Calculated properties

In the lab, unstrained SiO2 (P6222) shows a volume of 13.23 Å³/atom (diffraction). At the r2SCAN meta-GGA level, beta-quartz SiO<sub>2</sub> ((11-20) in-plane biaxial strain of -1%) shows a volume of 13.5 Å³ per atom.
According to EAM (force field), NiPtCo<sub>2</sub>Fe<sub>2</sub> (space group Amm2) has a volume of 11.5 Å³ per atom.
At the rigid-ion Morse (force field) level, ordered Sn<sub>0.25</sub>Ge<sub>0.5</sub>Si<sub>0.25</sub>O<sub>2</sub> (space group Cmmm) shows a volume of 9.7 Å³ per atom.
According to PET-OMAD-S (machine-learned potential), Ni<sub>2</sub>Pd<sub>3</sub>PtSi<sub>3</sub> (space group Amm2) (uniaxial [001] strain of +2%) has a volume of 13.0 Å³ per atom.
In the lab, unstrained Ga2O3 (C2/m) shows a volume of 10.44 Å³/atom (273 K, diffraction). According to MACE-MPA-0 (machine-learned potential), α-Ga<sub>2</sub>O<sub>3</sub> (uniaxial [0001] strain of +1.2%) has a volume of 10.0 Å³ per atom.
Measurements on Ti2O3 (R-3c) find a volume of 10.44 Å³/atom (diffraction). According to PET-OMAD-S (machine-learned potential), Ti<sub>2</sub>O<sub>3</sub> (space group R-3c) has a volume of 10.2 Å³ per atom.
At the DFT (PBE) level, ordered Sn<sub>0.2</sub>Si<sub>0.8</sub>C (space group I-4m2) shows a volume of 11.5 Å³ per atom.
Experiment gives ZrSi2 (Cmcm) a volume of 16.71 Å³/atom (diffraction). According to DFT-LDA, ZrSi<sub>2</sub> (space group Cmcm) has a volume of 16.1 Å³ per atom.
At the DFT-LDA level, ordered W<sub>0.5</sub>Mo<sub>0.5</sub> (space group P2<sub>1</sub>/m) shows a volume of 15.3 Å³ per atom.
At the DFT (PBE) level, TiSiO<sub>4</sub> (space group I4<sub>1</sub>md) ((100) in-plane biaxial strain of +1.5%) shows a volume of 9.6 Å³ per atom.
At the DFT (PBEsol) level, Sn<sub>2</sub>Cu<sub>3</sub>Ag<sub>3</sub> (space group Pmm2) ((001) in-plane biaxial strain of -2%) shows a volume of 16.0 Å³ per atom.
At the MACE-MPA-0+D3(BJ) (machine-learned potential) level, ScIn2YN4 (space group P3m1) (+1.5% biaxial strain in the (11-20) plane) shows a volume of 16.0 Å³ per atom.